DFT results

Within HLE16, RbIF6 (R-3) is found to have a mean electronic relative permittivity of 2.115, a long-wavelength refractive index (mean over directions) of 1.454 and a birefringence (extraordinary less ordinary index) of 0.025. Measurements on MgGeN2 (Pna21) find a band gap of 4.28 eV (film, optical transmittance). Within SCAN, MgGeN2 (P63/mmc) is found to have a calculated smallest direct gap of 0.635 eV. In experiments on GaS (3-layer polytype, R-3m), the band gap is 2.55 eV (film, room-temperature photoluminescence). Within HSE06+D3, GaS (R-3m, No. 166) (+2.25% shear strain between [11-20] and [0001]) is found to have a calculated band gap of 2.57 eV. Sr6Al4As5P3 (P1, No. 1) was studied in r2SCAN, where its formation energy equals -1.19 eV/atom. Within GW (G₀W₀@HSE06), Ba3SrNb2O9 (P-3m1, No. 164) (+1% uniaxial strain along [11-20]) is found to have a calculated smallest direct gap of 5.041 eV. Cs2KH6N3 (Cm) was studied in HSE06 (remark: doubtful: the cell and its end members may not have kept one structure), where its energy of mixing from CsH2N and KH2N in the Cm structure equals 3.601 meV/atom. Within SCAN, Al4N2AsSb (Pmm2, No. 25) (remark: doubtful: it includes the strain energy of another functional's geometry) is found to have a formation energy of -0.57 eV/atom. Within MACE-MPA-0 (machine-learned potential), MgZnS2 (I41/amd, No. 141) is found to have a formation energy of -0.96 eV/atom. Within r²SCAN+D3(BJ), c-Zr3N4 (I-43d) (+1% biaxial strain in the (110) plane) is found to have an energy relative to the unstrained cell of 2.667 meV/atom and a mean in-plane stress, positive in tension of 3.775 GPa. Cd2Ag3 (Immm, No. 71) was studied in TM, where its volume equals 17.9 Å³/atom. Within PBEsol+D3(BJ), Mg3HgS4 (P-43m, No. 215) is found to have a Poisson's ratio (Hill average) of 0.390, a longitudinal speed of sound in a polycrystal of 4.752 km/s, a transverse speed of sound in a polycrystal of 2.020 km/s and an elastic Debye temperature of 239.3 K. Se4O9 (R-3, No. 148) was studied in OFR2, where its hole mass (harmonic mean over directions) equals 4.538 m_e. Within r2SCAN, Ba4SrAu2S7O (Cm, No. 8) (+3% biaxial strain in the (100) plane, other dimensions held) (remark: without LO-TO splitting) is found to have a highest zone-center phonon frequency of 483 cm-1. Ca2RhPt3 (R-3m, No. 166) was studied in PBEsol, where its density of states within about 0.2 eV of the Fermi level equals 0.409 states/eV per atom. Within BEEF-vdW, MoVS2Se2 (P3m1, No. 156) (at 4 GPa) is found to have a net magnetic moment of 0.14 μB/atom. Ta5Nb (Cmmm, No. 65) was studied in PBEsol, where its density of states within about 0.2 eV of the Fermi level equals 1.337 states/eV per atom, its shear modulus (Hill average) equals 62.33 GPa, its Young's modulus (Hill average) equals 169.7 GPa, its Poisson's ratio (Hill average) equals 0.361, its longitudinal speed of sound in a polycrystal equals 4.279 km/s and its transverse speed of sound in a polycrystal equals 1.995 km/s.